DFT results

GGA-PBEsol predicts that Ti₂CrN₃ (No. 164) has a density of states within about 0.2 eV of the Fermi level of 0.500 states/eV per atom, a spin polarisation near the Fermi level of 16.11 % and a largest spin moment on one atom of 2.120 μB.
GGA-PBE predicts that cubic BaZrO₃ (at 1.5 gigapascals) has a volume of 15.0 Å³ per atom. In experiments on BaZrO3 (Pm-3m) at ambient pressure, the volume is 14.73 Å³/atom (diffraction).
PBE+D3(BJ) gives Cd₂SnZnO₄ (No. 6) (+2.4% biaxial (001) strain at constant perpendicular cell length) an energy relative to the unstrained cell of 10.13 meV/atom and a mean in-plane stress, positive in tension of 4.454 GPa.
SevenNet-l3i5 (machine-learned potential) predicts that Pb₃ZrHf₂O₉ (No. 38) has a lowest optical phonon at the zone centre (negative if imaginary) of -58.88 cm⁻¹.
MS2 predicts that Pb₂SSe (No. 227) (remark: doubtful: it includes the strain energy of another functional's geometry) has an energy relative to the R-3m order of -0.065 meV/atom.
GGA-PBEsol predicts that Ni₂GeSi (No. 11) (+2% biaxial (001) strain at constant perpendicular cell length) has a density of states within about 0.2 eV of the Fermi level of 0.275 states/eV per atom and a mean in-plane stress, positive in tension of 7.290 GPa.
r2SCAN+rVV10 predicts that WMoO₆ (No. 31) ((010)-plane biaxial strain: -1%) has a longest distance from O to its first shell of neighbours of 2.004 Å and a strain normal to the (010) plane of 1.414 %.
PBE+U predicts that Mn7SnO12 (R-3) has a net moment of 1.35 μB per atom.